Formula & Symmetry & measured & Functional & Remark & Energy of formation [eV per atom] \\
\hline
Cu3TaS4 & I-42m & - & PET-MAD-S 1.6 (machine-learned potential) & - & -0.67 \\
TaReMoP3 & P-6 & - & PET-OMAD-S (machine-learned potential) & - & -0.69 \\
TiRuNiAl & P4mm & - & AM05 & - & -0.65 \\
AlCo2Ag & No. 123 & - & LDA & - & 0.01 \\
Ti3Ta3Al2 & No. 155 & - & PBE & doubtful: it includes the strain energy of another functional's geometry & -0.16 \\
CaZnSe2 & No. 156 & - & PBE & - & -1.14 \\
TaNbC & No. 156 & - & r2SCAN & - & -0.68 \\
CoGa3 & No. 123 & CoGa3 (P42/mnm): formation enthalpy -117.6 kJ/mol (powder, 298 K, direct synthesis calorimetry) & PBEsol & - & -0.11 \\
Nb2WCN2 & P-6m2 & - & MACE-MPA-0 (machine-learned potential) & - & -0.53 \\
HfSnTiN3 & No. 107 & - & PET-OMat-S (machine-learned potential) & - & -0.83 \\
ZrMoGe2 & R-3m & - & PBEsol & - & -0.22 \\
YTiGa & No. 129 & - & PBEsol & - & -0.44 \\